## MnIr3 (I4/mmm), Fe substituting for Mn, 1 in 8
PET-OMat-S (machine-learned potential) results
substitution energy: 0.5 eV

## (11-20) Al3NbTi2 surface (P-3m1, #164), 9.0 Å film
DFT-r2SCAN results
remark: doubtful: it includes the strain energy of another functional's geometry
surface energy: 1.7 J/m²

## TaSe2 (Cmce), sheet, 2 layers
DFT (LDA) results
work function: 5.7 eV
expt.: TaSe2 (P63/mmc): work function = 5.5 eV (film, 4 layers, in-situ ultraviolet photoemission)

## B3Ru2 (P63/mmc, #194), Cr_Ru center, 1 in 16
AM05 results
remark: doubtful: it includes the strain energy of another functional's geometry
substitution energy: 0.1 eV

## As2Cs2Ga2O (C2/m, #12)
MACE-MPA-0 (machine-learned potential) results
bulk modulus: 23 GPa

## CoFe2In2IrTi2 (P-4m2, #115)
OFR2 results
density of states within about 0.4 eV of the Fermi level: 0.419 states/eV per atom

## (11-20) Ag2Cu7 surface (P-31m, #162), 6.8 Å film
BEEF-vdW results
remark: doubtful: it includes the strain energy of another functional's geometry
surface energy: 1.1 J/m²

## Pt3SSe4Te (Cm, #8)
r²SCAN+D3(BJ) results
energy of formation: -0.4 eV per atom

## La3Bi7, (010) film, about 13 Å thick
DFT-HSE06 results
density of states within about 0.2 eV of the Fermi level: 0.433 states/eV per atom

## (10-10) CoTi5 surface (P63/mmc, #194), 9.4 Å film
SevenNet-l3i5 (machine-learned potential) results
surface energy: 1.1 J/m²

## (10-10) Cu2NiPd surface (R-3m, #166), 6.7 Å film
DFT-r2SCAN results
density of states within about 0.2 eV of the Fermi level: 0.713 states/eV per atom
spin polarisation near the Fermi level: -43.81 %
largest spin moment on one atom: 0.876 μB

## GaSe (P-6m2, #187), Cr_Ga center (site 1 of 2), 1 in 16
vdW-DF results
remark: doubtful: it includes the strain energy of another functional's geometry
substitution energy: 1.4 eV